{"formula": "CuNi", "sg": "P-6m2", "xc": "DFT-PBE", "remark": "doubtful", "density of electronic states g(E) within roughly 0.2 eV on either side of the Fermi level [states/eV per atom]": 0.876, "near-E_F spin polarization [%]": -23.07, "maximum spin magnetic moment on a single atom [Bohr magnetons]": 0.180}
{"formula": "trigonal tellurium", "sg": "P3_221, No. 154", "xc": "rev-vdW-DF2", "cell volume per atom [Å^3/atom]": 36}
{"formula": "monoclinic SnSi2O6", "sg": "C2, No. 5", "xc": "AM05", "CBM effective mass [m_e]": 0.60}
{"formula": "diamond cubic Si", "sg": "Fd-3m", "measured": "volume = 20.02 Å³/atom (diffraction)", "xc": "Tersoff (force field)", "cell volume per atom [Å^3/atom]": 20}